First-principles data

| compound | space group | system | method | remark | result | experiment |
|---|---|---|---|---|---|---|
| Li2TlAsI6 | R-3 | +2% uniaxial strain along [0001], other dimensions held | hybrid DFT (HSE06) | - | calculated band gap 2.72 eV | - |
| NaLiAgBi | #216 | - | DFT (PBEsol) | - | Voigt-Reuss-Hill Poisson ratio ν_VRH 0.285; polycrystalline longitudinal sound velocity 3.161 km s⁻¹; transverse elastic wave velocity in the polycrystal 1.733 km s⁻¹; Debye temperature (elastic) 208.8 K | - |
| K2Li2SSe | P4mm | - | PET-MAD-S 1.6 (machine-learned potential) | - | VRH shear modulus G 16.23 GPa; polycrystalline Young's modulus (Hill) 40.52 GPa; elastic stiffness coefficient c11 54.65 GPa; elastic stiffness coefficient c12 10.34 GPa; elastic stiffness coefficient c13 18.50 GPa; elastic stiffness coefficient c33 38.29 GPa | - |
| Cs₃RbTe₂ | #115 | (001) plane strained biaxially by +0.75% | DFT (r2SCAN) | - | strain energy 0.367 meV per atom; mean in-plane stress σ∥ (positive = tensile) 0.135 GPa | - |
| Rb2CsNbSe4 | I-42m | - | RS-DDH | - | calculated band gap 4.01 eV | - |
| TiBC | #194 | fixed ScBC cell | DFT (r2SCAN) | - | mean nearest-neighbour distance 1.947 Å; mean bond length between the Ti site and its 12 nearest neighbours 2.483 Å | - |
| SrAgRhH₆ | #216 | fixed CaAgRhH₆ cell | DFT (r2SCAN) | - | frequency of the lowest Γ-point optical mode (negative values denote imaginary frequencies) 81.08 cm⁻¹; average high-frequency dielectric constant 5.143; static refractive index n(0) averaged over directions 2.268; signed birefringence (nε − nω) 0.000 | - |
| Ti₃Nb₃C₄N₂ | #99 | - | PET-OMAD-S (machine-learned potential) | - | frequency of the lowest Γ-point optical mode (negative values denote imaginary frequencies) 102.8 cm⁻¹ | - |
| MoReSi | #189 | - | TPSS | - | formation energy -0.25 eV/atom | - |
| scandium sesquiselenide | #62 | - | hybrid DFT (HSE06) | - | calculated smallest direct gap 0.889 eV | Sc2Se3 (Fddd): band gap 2.13 eV |
| Hf₃PtS₇Te | #160 | - | DFT (r2SCAN) | - | V/N 23.4 Å3/atom | - |
| stannite copper cadmium tin selenide | - | - | DFT (LDA) | - | V/N 23.2 Å3/atom | volume 24.26 Å³/atom (diffraction) |
| AuGaTe₂ | #122 | - | BEEF-vdW | - | V/N 32.0 Å3/atom | - |
| Sc₂GaP | #63 | - | DFT (PBEsol) | - | DOS within ~0.2 eV of EF 0.464 states/eV per atom; VRH shear modulus G 51.56 GPa; polycrystalline Young's modulus (Hill) 129.9 GPa; Voigt-Reuss-Hill Poisson ratio ν_VRH 0.259; polycrystalline longitudinal sound velocity 6.136 km s⁻¹; transverse elastic wave velocity in the polycrystal 3.498 km s⁻¹ | - |
| VGeO4 | I-4 | -3% uniaxial strain along [001] | PET-OMat-S (machine-learned potential) | - | V/N 19.1 Å3/atom | - |
| Ge₂MnSe₄ | #166 | external pressure of 2 GPa | rVV10 | - | frequency of the lowest Γ-point optical mode (negative values denote imaginary frequencies) 38.55 cm⁻¹ | - |
| Pb₂ZnSe₂Te | #164 | - | r2SCAN-L | doubtful: the gap is so narrow that the bands may be crossed or inverted | calculated band gap 0.12 eV | - |
| lithium indium ditelluride | #164 | - | DFT (r2SCAN) | - | average electron effective mass 0.25 m_e | - |
| ZrIn₂Al | #139 | fixed ZrIn₂Ga cell | hybrid DFT (HSE06) | - | calculated band gap 0.00 eV | - |
| InNbF₆ | #225 | - | DFT (PBEsol) | - | frequency of the lowest Γ-point optical mode (negative values denote imaginary frequencies) -30.56 cm⁻¹; average high-frequency dielectric constant 2.192; static refractive index n(0) averaged over directions 1.481; signed birefringence (nε − nω) 0.000 | - |
| EuC2 | I4/mmm | +3% biaxial strain in the (001) plane, other dimensions held | DFT (PBEsol) | - | mean nearest-neighbour distance 1.707 Å; smallest first-neighbour distance of europium 2.568 Å; longest Eu–X distance (X = first-shell neighbor) 2.847 Å | - |
| Sn₂AsS | #166 | -3.6% [11-20] uniaxial strain, lateral dimensions fixed | DFT (PBEsol) | - | mean nearest-neighbour distance 2.804 Å; smallest first-neighbour distance of tin 2.802 Å; longest Sn–X distance (X = first-shell neighbor) 2.885 Å | - |
| Co₂MnNiB₂ | #42 | - | DFT (PBEsol) | - | frequency of the lowest Γ-point optical mode (negative values denote imaginary frequencies) 119.6 cm⁻¹ | - |
| CaAlYZn | #99 | - | hybrid DFT (HSE06) | - | calculated band gap 0.00 eV | - |